DFT results

When GeSn4SeTe4 in I4mm is calculated with PET-OMAD-S (machine-learned potential) (remark: without LO-TO splitting), the highest optical phonon frequency at Γ is 129 cm-1.
When Cu2ZnAl2Se5 in Cm is calculated with MACE-MPA-0 (machine-learned potential) (remark: without LO-TO splitting), the highest optical phonon frequency at Γ is 371 cm-1.
When WGe2 in P6222, no. 180 (constrained to the CrGe2 lattice) is calculated with HSE06 (remark: without LO-TO splitting), the highest optical phonon frequency at Γ is 310 cm-1.
When Hf3FeAl4 in P4/mmm is calculated with PBEsol (remark: without LO-TO splitting), the highest optical phonon frequency at Γ is 387 cm-1.
We ran PBEsol on Sb2Se5 in Fdd2, no. 43 (remark: without LO-TO splitting) and found that its highest optical phonon frequency at Γ is 262 cm-1.
We ran PBEsol on Sc2CuPdAl2 in C2/m, no. 12 (remark: without LO-TO splitting) and found that its highest optical phonon frequency at Γ is 421 cm-1.
We ran GFN1-xTB (tight binding) on Pb4SSe2Te in P2/m, no. 10 (-1.6% equibiaxial strain in (001)) (remark: without LO-TO splitting) and found that its highest optical phonon frequency at Γ is 227 cm-1.
When Os3As2 in P-3m1, no. 164 (shear strain of +4.5% between the [0001] and [11-20] directions) is calculated with PET-OMat-S (machine-learned potential) (remark: without LO-TO splitting), the highest optical phonon frequency at Γ is 268 cm-1.
We ran LDA on ScTaO4 in I-4m2, no. 119 (remark: without LO-TO splitting) and found that its highest optical phonon frequency at Γ is 689 cm-1.
When HfZrO4 in Pmn21, no. 31 (-1.5% [100] uniaxial strain) is calculated with PBEsol (remark: without LO-TO splitting), the highest optical phonon frequency at Γ is 688 cm-1.
When pyrite FeS2 in Pa-3 (at 5 GPa) is calculated with r2SCAN (remark: without LO-TO splitting), the highest optical phonon frequency at Γ is 465 cm-1. As measured, FeS2 (pyrite, cubic, Pa-3) at ambient pressure has a highest zone-centre phonon of 430 cm⁻¹ (single crystal, 300 K, micro-Raman).
We ran r2SCAN on Mg5TiSn2 in C222, no. 21 (constrained to the Mg5TiAl2 lattice) (remark: without LO-TO splitting) and found that its highest optical phonon frequency at Γ is 301 cm-1.
We ran r2SCAN+rVV10 on Hf2Pt2Se7Te in P3m1, no. 156 (under an applied pressure of 8 GPa) (remark: without LO-TO splitting) and found that its highest optical phonon frequency at Γ is 244 cm-1.
We ran r2SCAN on AgCuHgGeSe4 in I-4 (-1% biaxial strain in the (100) plane) (remark: without LO-TO splitting) and found that its highest optical phonon frequency at Γ is 261 cm-1.
When Ca3SeC3 in Cmmm, no. 65 (+1.5% [010] uniaxial strain) is calculated with PET-MAD-S 1.6+D3(BJ) (machine-learned potential) (remark: without LO-TO splitting), the highest optical phonon frequency at Γ is 1672 cm-1.
When Cu2NiPt in P4/mmm, no. 123 (constrained to the Cu2NiCo lattice) is calculated with MACE-MPA-0 (machine-learned potential) (remark: without LO-TO splitting), the highest optical phonon frequency at Γ is 290 cm-1.